Computed values

Within DD-RSH-CAM, monoclinic beryllium diphosphide in C2/c is found to have a calculated widest DOS gap near the Fermi level EF of 1.547 eV and a calculated gap between the highest occupied and lowest unoccupied levels of 1.547 eV.
Within HISS, tetragonal ordered HgS0.5Se0.5 in I-42d is found to have a calculated energy band gap of 0.4 eV.
The (100) surface of CoPdNi2 in I-4m2 (3.6 Å film) was studied in PBEsol+SOC, where its work function Φ equals 5.0 eV.
A neutral Sc vacancy (next to 3 Au, 4 Ga and 1 Zn) in Sc4AuZnGa2 in R-3m (32-atom cell) was studied in DFT (PBEsol), where its DOS within ~0.4 eV of EF equals 0.683 states/eV per atom.
A thin film exposing the (100) face of Sc2Se (thickness ≈ 7 Å) was studied in DFT (PBEsol), where its length of lattice vector a equals 3.520 Å, its b-axis length equals 9.354 Å, its mean NN distance equals 2.684 Å and its distance between the outermost atomic planes equals 6.165 Å.
The (100) surface of In2Ga2AlAs5 in I-4m2 (8.2 Å film) was studied in HSE06 hybrid DFT, where its mean NN distance equals 2.486 Å, its height difference between the highest and lowest nuclei in the film equals 7.117 Å and its smallest interatomic separation equals 2.427 Å.
Within HSE12s, Ca2Pt2Ge in Fdd2 is found to have a calculated energy band gap of 0.0 eV.
the (100) orthorhombic ordered Ga0.2Al0.8P0.8As0.2 surface in Imm2 (t_film = 5.8 Å) was studied in r²SCAN+D3(BJ), where its E_vac − E_VBM equals 5.7 eV.
Within DFT (PBEsol), a thin film exposing the (010) face of Ag2SnSe3 (~13 Å slab cut parallel to {110} of the cubic parent structure, with S occupying the outermost Se sites) is found to have a mean NN distance of 2.479 Å, a distance between the outermost atomic planes of 10.22 Å and a dNN between a substituted site and the rest of the film of 2.386 Å.
Within HSE06 hybrid DFT, a Ti atom occupying an Y lattice site (Ti_{Y}) (3-fold site) in orthorhombic Y5Ir2Pb in Fmmm (on 1 of 20 sublattice sites) is found to have a DOS within ~0.4 eV of EF of 0.761 states/eV per atom.
Within r2SCAN meta-GGA, the (001) orthorhombic YGeBi surface in Cmcm (t_film = 10.4 Å) is found to have a mean NN distance of 2.902 Å, a height difference between the highest and lowest nuclei in the film of 9.213 Å and a smallest interatomic separation of 2.459 Å.
Ca2GaSi in Amm2 was studied in r²SCAN+D4, where its DOS within ~0.2 eV of EF equals 0.289 states/eV per atom and its Fermi velocity averaged over the Fermi surface equals 4.560 10⁵ m/s.
The (100) surface of TbCuSb2 in P4/nmm (8.6 Å film) was studied in PBEsol+SOC, where its work function Φ equals 4.0 eV.
Within vdW-DF3-opt1, hexagonal Zr3IrRh2Zn3 in P-62m is found to have a DOS within ~0.2 eV of EF of 0.802 states/eV per atom.
the (110) monoclinic scandium niobate surface in C2/m (t_film = 3.7 Å) was studied in HISS+SOC, where its calculated lowest direct bandgap equals 6.525 eV. Experiment gives ScNbO4 (P2/c) an optical gap of 4.8 eV (from a fit with excitons, not a Tauc plot, at room temperature, by diffuse reflectance, on a powder).
Within HSE06+D3(BJ), Nb substituting for S in SO3 in P21/c (1 in 8) (remark: doubtful: it includes the strain energy of another functional's geometry) is found to have a substitution energy of -2.5 eV.
the (100) orthorhombic SrZnGa2Sn surface in Imm2 (t_film = 6.7 Å) was studied in rMS-RPBEl (remark: doubtful: it includes the strain energy of another functional's geometry), where its specific surface energy equals 0.6 J/m2.
the (11-20) hexagonal TiNbMo2N4 surface in P-6m2 (t_film = 5.7 Å) was studied in r²SCAN+SOC, where its work function Φ equals 3.6 eV.
The (101) surface of Ag3Cu7 in P4/mmm (11.2 Å film) was studied in HSE06 hybrid DFT (remark: doubtful: it includes the strain energy of another functional's geometry), where its specific surface energy equals 1.1 J/m2.
Y2RuF2 in I4/mmm was studied in DFT (PBEsol), where its enthalpy of formation equals -2.3 eV per atom.
the (100) orthorhombic ordered In0.2Ga0.6Al0.2P surface in Imm2 (t_film = 3.9 Å) was studied in DFT (PBEsol), where its electron affinity χ equals 3.8 eV.
the (100) monoclinic TiCoNi2Si2 surface in P21/m (t_film = 11.4 Å) was studied in HSE06 hybrid DFT, where its work function Φ equals 4.7 eV.
The (100) surface of CaFeNiSi2 in I-4m2 (9.7 Å film) was studied in r2SCAN meta-GGA (remark: doubtful), where its net magnetization equals 0.3 μB/atom.
tetragonal Ru4Ir4Ni in I4/mmm was studied in r²SCAN+rVV10, where its enthalpy of formation equals 0.0 eV per atom.
the (110) tetragonal Zr2Pd2AlSb surface in I-42d (t_film = 6.6 Å) was studied in DFT (PBEsol), where its calculated energy band gap equals 0.0 eV.
Within BEEF-vdW, a (10-10) film of Nb2Co3Sn (about 9 Å thick (on the ordered crystal's own axes), with Rh for the outermost Co) is found to have a DOS within ~0.2 eV of EF of 1.327 states/eV per atom.
orthorhombic ordered PbSnS1.5Te0.5 in Pmm2 was studied in PET-OMat-S (machine-learned potential), where its cell volume per atom equals 28 Å³/atom.
A Zn atom occupying a Si lattice site (Zn_{Si}) in hexagonal Co3Si in P63/mmc (on 1 of 6 sublattice sites) was studied in GAM, where its DOS within ~0.4 eV of EF equals 1.262 states/eV per atom, its spin polarisation near the Fermi level equals -69.35 %, its total spin moment ms of the cell equals 25.24 μ_B and its largest atomic spin magnetic moment equals 1.535 μ_B.
Within HSE06 hybrid DFT, a neutral Sc-on-Co antisite (Sc_{Co}) in tetragonal Sc3CoZn2 in P4/mmm (24-atom supercell) is found to have a DOS within ~0.4 eV of EF of 0.501 states/eV per atom, a spin polarisation near the Fermi level of 0.71 % and a largest atomic spin magnetic moment of 1.718 μ_B.
C substituting for S (site 1 of 2) in 4H-ZnS in P63mc (1 in 16) was studied in HSE06 hybrid DFT (remark: doubtful: it includes the strain energy of another functional's geometry), where its substitution energy equals 6.9 eV.
Te substituting for S in AgCd2TlS4 in I-42m (1 in 16) was studied in DFT (PBEsol), where its substitution energy equals 0.6 eV.
Within rVV10, a neutral missing Pt atom (v_{Pt}) (site 2 of 4) in trigonal ordered PtSe1.5Te0.5 in P3m1 (36-atom supercell) is found to have a DOS within ~0.4 eV of EF of 0.381 states/eV per atom.